Q: What does MACE-MPA-0 (machine-learned potential) give for RbCoGaF6 (space group P-31c, #163)?
A: The atomic volume is 17.3 Å^3/atom.

Task: estimate the optPBE-vdW result for Ta6Al7 (space group R-3m, #166) ([11-20] axis strained uniaxially by -2%).
Answer: atomic volume 16.2 Å^3/atom

Q: What does r2SCAN give for Cu2ZnSnS4 (space group I-4, #82) ([110] axis strained uniaxially by -1.2%)?
A: The atomic volume is 19.7 Å^3/atom.
Experimentally, unstrained Cu2ZnSnS4 (I-4) has a volume of 20.02 Å³/atom (293 K, diffraction).

Task: estimate the HSE06 result for Sn4C2TeSe (space group P-6m2).
Answer: atomic volume 20.0 Å^3/atom

Task: estimate the PBEsol result for PtZr3S6Se2 (space group R-3m, #166) ([0001] axis strained uniaxially by +0.8%).
Answer: atomic volume 22.3 Å^3/atom

Q: What does HSE06+D3 give for C6H12 (space group P21/c, #14) (pressure: 3 GPa)?
A: The atomic volume is 6.3 Å^3/atom.
When C6H12 (P21/c) at ambient pressure is measured, the volume is 8.02 Å³/atom (110 K, diffraction).

Q: What does HSE06 give for Cs2RbTl3I6 (space group C2/m, #12) ((001) plane strained biaxially by -3.6%)?
A: The atomic volume is 49.2 Å^3/atom.

Task: estimate the rev-vdW-DF2 result for WTa2S2Te4 (space group P3m1, #156).
Answer: atomic volume 24.0 Å^3/atom

Q: What does MACE-MPA-0 (machine-learned potential) give for KYbBr3 (space group Pm-3m, #221) ((111) plane strained biaxially by -0.75%)?
A: The atomic volume is 36.7 Å^3/atom.

Task: estimate the HSE12s+SOC result for Hf5Hg4Al (space group P4/mmm).
Answer: atomic volume 20.3 Å^3/atom

Task: estimate the vdW-DF2 result for Sr4AuAg3 (space group Pmm2, #25).
Answer: atomic volume 32.6 Å^3/atom

Q: What does rVV10 give for C12H12Cl4CuN2 (space group P-1, #2)?
A: The atomic volume is 11.3 Å^3/atom.
Measurements on it find a volume of 11.58 Å³/atom (273 K, diffraction).